{"formula": "beta-tin elemental silicon", "xc": "PBE", "cell volume per atom [Å³ per atom]": 15, "lab value": "Si (Fd-3m): volume = 20.02 Å³/atom (300 K, diffraction)"}